Within DFT (PBEsol), Ti2N2O [C2/m] (on the lattice of Zr2N2O) is found to have a theoretical band gap of 1.12 eV.

Within DFT (r2SCAN), Cd2Hg4S3Se3 [P3m1] is found to have a min. optical phonon freq. at Γ (imag. as negative) of 16.12 cm⁻¹.

BeMnS2 [I-42d] (at 1.5 GPa) was studied in DFT (r2SCAN), where its electron band mass equals 1.66 mₑ.

Y3CoAlS7 [P63] was studied in DFT (r2SCAN) (remark: doubtful: it includes the strain energy of another functional's geometry), where its formation energy from the elements equals -1.82 eV per atom.

Fe4CoIn2 [R-3m] (-1.5% uniaxial strain along [0001]) was studied in DFT (PBEsol), where its avg. transverse strain εT equals 0.392 %.

CsRb2AsO4 [I-42m] was studied in hybrid DFT (HSE06), where its theoretical band gap equals 4.91 eV.

MoW3Se7Te [P3m1] was studied in PBEsol+DMFT, where its max. long-lived d moment (PM state) equals 0.000 μ_B and its maximum short-time (τ = 0) d-shell moment equals 1.764 μ_B.

Within TASK, Rb2TaNbO6 [Imm2] (remark: doubtful) is found to have a harmonic mean of the directional hole effective masses of 1.700 mₑ.

Within sX-LDA, Na2TaBiSe6 [R-3] is found to have a theoretical band gap of 0.00 eV.

WAlGe [I4mm] was studied in hybrid DFT (HSE06), where its formation energy from the elements equals -0.04 eV per atom.

dolomite-type CdMgC2O6 [R-3] was studied in hybrid DFT (HSE06), where its electron band mass equals 0.90 mₑ.

Ca3SeTe2 [P-3m1] was studied in DFT (PBEsol), where its bulk modulus K equals 44 GPa.

LaNi3PtAl6 [Amm2] was studied in r2SCAN+rVV10, where its formation energy from the elements equals -0.71 eV per atom.

C7H7ClN2S [P-1] (at 2 GPa) was studied in rVV10 (remark: doubtful), where its electron band mass equals 2.53 mₑ.

HfCoIn5 [P4/mmm] was studied in hybrid DFT (HSE06), where its bulk modulus K equals 91 GPa.

TaPdTe4 [Cm] (+1% biaxial strain in the (100) plane) was studied in MGGAC, where its theoretical band gap equals 0.00 eV.

Fe2CrCSn [P4/mmm] was studied in hybrid DFT (HSE06), where its magnetic moment equals 1.88 Bohr magnetons per atom.

Within rSCAN, MnFe [P6mm] (remark: doubtful: it includes the strain energy of another functional's geometry) is found to have an E − E(P-3m1 ordering) of -387.8 meV/atom.

Within hybrid DFT (HSE06), AuGa2PSe2 [I-4m2] (on the lattice of AgGa2PSe2) is found to have a theoretical band gap of 0.60 eV.

Within WC, Mn3Ge [Pm-3m] (+3% uniaxial strain along [001], other dimensions held) is found to have a mL (most magnetic element) of 0.021 μ_B, a strain energy per atom of 7.794 meV/atom and a uniaxial normal stress (compression negative) of 6.787 GPa.

C4H3N3 [Pc] (at 3 GPa) was studied in HSE06+D3(BJ), where its theoretical band gap equals 5.34 eV.

Measurements on Tl2O (R-3m) find a = 3.516, c = 37.84 Å (anti-CdI2 polytype, rhombohedral) and a density of 10.36 g/cm³ (rhombohedral). thallium(I) oxide (Tl2O) [R-3m] was studied in r2SCAN+D3(BJ), where its lattice constant a equals 3.521 Å, its cell length c equals 38.36 Å, its crystallographic density Dx equals 10.27 g/cm^3 and its average nearest-neighbor distance equals 2.532 Å.

Within DFT (PBEsol), RbAgF3 [I4/mcm] is found to have a formation energy from the elements of -1.88 eV per atom.

In the lab, MoF6 (Pnma) at ambient pressure shows a volume of 14.84 Å³/atom (diffraction). molybdenum hexafluoride (MoF6) [P-31m] (at 1.5 GPa) was studied in HSE06+D3, where its volume per atom equals 13.6 Å^3/atom.

HfZrTaTe6 [Cm] was studied in rVV10, where its formation energy from the elements equals -0.60 eV per atom.

Ba2RuFeSe6 [Fm-3m] was studied in PBEsol+SOC, where its magnetic moment equals 0.55 Bohr magnetons per atom.

Within r2SCAN+SOC, TlCu3Se2 [C2/m] (+3% biaxial strain in the (001) plane) is found to have a strain energy per atom of 6.480 meV/atom and a mean in-plane stress (negative in compression) of 1.668 GPa.

Cu3PTe4 [P-43m] was studied in DFT (r2SCAN), where its optical reflectivity at a wavelength of 589 nm equals 39.90 %, its n at 589 nm equals 2.742, its k (589 nm) equals 2.061, its n at 193 nm equals 1.602 and its k (193 nm) equals 2.184.

Within HSE06+D3, C16H24Cl2N2O4 [P-1] (+2% biaxial strain in the (001) plane, other dimensions held) is found to have an average nearest-neighbor distance of 1.150 Å, a minimum first-shell coordination distance d_min of O of 1.242 Å and a maximum distance from O to its first-shell neighbors of 1.255 Å.

Ti3Mo5 [P4/mmm] (+1.2% biaxial strain in the (110) plane) was studied in DFT (r2SCAN), where its D(E) averaged from about 0.2 eV below to about 0.2 eV above EF equals 1.054 states/eV per atom, its strain energy per atom equals 3.340 meV/atom and its mean in-plane stress (negative in compression) equals 2.621 GPa.

Within DFT (r2SCAN), AgSb [Cmcm] is found to have a crystallographic density Dx of 8.400 g/cm^3, an average nearest-neighbor distance of 2.861 Å, a lattice constant a of 4.073 Å, a unit cell dimension b of 10.57 Å, a cell length c of 4.218 Å and a mean distance d_avg of the 7 nearest atoms from the Sb site of 3.009 Å.

Within SevenNet-0 (machine-learned potential), Rb2Zn3Cd5P2As4 [Fmm2] is found to have a formation energy from the elements of -0.24 eV per atom.